formula; space group; case; functional; result; experiment
L12 ScIr₃; No. 221; (111)-oriented surface, 9.0-Å-thick slab; PET-MAD-S 1.6 (machine-learned potential); specific surface energy 2.3 J/m2; -
lanthanum copper oxyselenide (LaCuOSe); No. 129; S-on-Se substitution, 1/8 substitution; PBE; substitution energy -0.1 eV; -
SrSnCO; No. 156; Cl-on-O substitution, 1/9 substitution; PBEsol; "a-axis length 3.767 Å; unit-cell parameter c 6.276 Å; average bond length at the dopant site (4 nearest neighbors) 2.720 Å; relative change in mean atomic volume 3.457 %"; -
alpha-tin monoxide; -; sheet, thickness of 2 layers; LDA; EA 3.9 eV; SnO (P4/nmm): electron affinity = 3.8 eV (printed film about 4 nm thick, UPS)
Al₂SbP; No. 160; (112̄0)-oriented surface, 8.2-Å-thick slab; PBE; computed band gap 0.9 eV; -
Mg3Zn3S5Se; P3m1; neutral S vacancy (site 3 of 5), 36-atom cell, from the pure elements; r2SCAN; defect formation enthalpy ΔH_f 4.7 eV; -
bismite (bismuth oxide); -; -; PBEsol; "a-axis length 5.864 Å; cell length b 8.072 Å; unit-cell parameter c 7.405 Å; mass density 9.535 g/cm^3; mean NN distance 2.181 Å; ∠(a, c) of the conventional cell 112.2 degrees"; a = 5.849, b = 8.164, c = 7.504 Å (alpha, monoclinic, 300 K, synchrotron powder XRD, on the paper's own axes), density = 9.37 g/cm³ (α (bismite), calculated from unit cell, X-ray density)
Cd2AsCl; R3m; -; PBEsol; volume 29 Å³ per atom; -